First-principles data

Experiment gives ScAs (Fm-3m) a volume of 20.39 Å³/atom (diffraction). At the SevenNet-0 (machine-learned potential) level, B1 ScAs shows a mean atomic volume of 20.7 Å^3/atom.

According to CHGNet 0.3.0+D3(BJ) (machine-learned potential), Hf2ZrS6 (space group P-3m1) ([11-20]–[1-100] shear strain: +1.5%) has a strain energy per atom of 0.353 meV/atom and a shear stress τ of 0.362 GPa.

According to vdW-DF-cx, NbMo (space group Pm-3m) has a mean atomic volume of 16.5 Å^3/atom.

At the PBE+D3(BJ) level, WMoSe4 (space group Pmn21) shows a crystallographic density Dx of 8.135 g cm⁻³, a mean nearest-neighbour distance of 2.542 angstrom, a cell parameter a of 3.280 angstrom, a lattice constant b of 5.917 angstrom, a length of lattice vector c of 12.53 angstrom and an average distance from the Se site to its 3 nearest neighbors of 2.566 angstrom.

Experiment gives GeO2 (P42/mnm) a band gap of 4.6 eV (rutile, single crystal, spectroscopic ellipsometry). According to GLLB-SC, argutite (GeO2) has a computed Eg of 2.95 eV.

At the rev-vdW-DF2 level, Sn2Ga2Te5 (space group P-3m1) shows a formation energy per atom of -0.21 eV/atom.

Measurements on AuZn (B2 (CsCl type), Pm-3m) at ambient pressure find a = 3.146 Å. At the GGA-PBEsol level, B2 AuZn (pressurized to 10 GPa) shows a cell parameter a of 3.068 angstrom, a crystallographic density Dx of 15.09 g cm⁻³, a mean nearest-neighbour distance of 2.657 angstrom, a minimum first-shell distance around Au of 2.657 angstrom, a distance from gold to the furthest atom in its first coordination sphere of 2.657 angstrom and a volume change of -5.788 %.

According to PBE+D3(BJ), SnMoSe4 (space group P-3m1) (at 1 GPa) has a volume change of -2.147 %.